crystal & symmetry & system & lab value & method & remark & result \\
\hline
barium tungstate-II & - & - & - & HSE06 & - & calculated min. direct gap 5.26 eV \\
monoclinic La₂OS₂ & No. 14 & - & - & HSE06 & - & calculated min. direct gap 3.42 eV; density ρ 5.26 g/cm3; formation energy with respect to competing phases 0 meV atom⁻¹ \\
V6CoPd & Pm-3 & (210) surface & - & r2SCAN & - & WF 4.3 eV \\
V5Ga2C3 & R-3m & - & - & PBEsol & - & V/N 11 Å3/atom \\
hexagonal ScCrC₂ & No. 194 & - & - & r2SCAN & - & density ρ 4.83 g/cm3; formation energy with respect to competing phases 3 meV atom⁻¹; cohesive energy 6.07 eV per atom; total DOS at the Fermi energy 0.37 per eV per atom \\
monoclinic Li₃Ba₂NbN₄ & No. 15 & - & - & r2SCAN+rVV10 & - & shear modulus μ 34 GPa; E 87 GPa \\
rhombohedral CuGeAsTe & No. 160 & - & - & r2SCAN & - & compression modulus 63 GPa \\
rhombohedral PbSnTe₂ & No. 166 & Li in an interstitial position (Liᵢ) & - & a hydrogen-like model (on r2SCAN+rVV10's band mass) & a hydrogen-like estimate & donor ionisation energy (EC − ED) 0.00 eV; distance of the deepest charge transition level from the closer band edge 0.00 eV \\
orthorhombic Zr₅Si₄ & No. 62 & - & - & r2SCAN & - & shear modulus μ 85 GPa; E 212 GPa \\
tetragonal Hg₃BeSe₄ & No. 121 & (101) surface & - & r2SCAN+rVV10 & - & surface energy γ 0.4 J m-2 \\
tetragonal strontium hexafluorophosphate & No. 115 & (001) surface & - & r2SCAN+rVV10 & - & ionization energy 10.9 eV \\
tetragonal garnet calcium metagermanate & - & - & density 4.44 g/cm³ (garnet) & r2SCAN & - & density ρ 4.41 g/cm3; formation energy with respect to competing phases -9 meV atom⁻¹; cohesive energy 5.43 eV per atom \\
rhombohedral BaSr₇Al₁₂O₂₄Se₂ & No. 160 & (101̄4) surface & - & r2SCAN & - & surface energy γ 1.3 J m-2 \\
orthorhombic MgIn₂GeN₄ & No. 31 & - & - & evGW0 & - & calculated E_gap 2.5 eV \\
monoclinic Mn₃As₂ & No. 12 & (401̄) surface & - & r2SCAN & - & WF 4.2 eV \\
pyrite-type nickel diarsenide & No. 205 & - & - & r2SCAN & - & magnetization M 0.0 μ_B/atom \\
TcFe12 & R-3 & (52-70) surface & - & r2SCAN & - & surface energy γ 2.5 J m-2 \\
Mn6Co5Ga & Cmmm & (010) surface & - & RPBE & - & H adsorption energy (RPBE) -0.65 eV; N adsorption energy (RPBE) -1.01 eV; RPBE adsorption energy difference E_ads(H) − E_ads(N) 0.362 eV \\
tetragonal Sc₄CoRu₃ & No. 139 & (100) surface & - & r2SCAN & on (100), O next to Ru and Sc, H to Co, Ru and Sc & r2SCAN dissociative adsorption energy of H₂O (adjacent fragments) -3.18 eV \\
8-MnP4 & C2/c & - & MnP4 (P-1): volume 14.60 Å³/atom (diffraction) & r2SCAN & - & V/N 14 Å3/atom \\
monoclinic AsSe₂ & No. 5 & - & - & HSE06 & - & calculated min. direct gap 1.89 eV \\
manganochromite (manganese chromite) & - & - & band gap 2.5 eV (single crystal, 10 K, optical conductivity onset from reflectivity) & HSE06 & - & calculated min. direct gap 4.17 eV \\
triclinic Ca₁₆YZr₁₅O₄₈ & No. 2 & - & - & r2SCAN0 & - & magnetization M 0.0 μ_B/atom \\
Li3LuBr6 & C2 & - & - & r2SCAN+U, at the ground state's structure & - & estimated energy of the trivalent cerium 5d state below the bottom of the conduction band 1.48 eV \\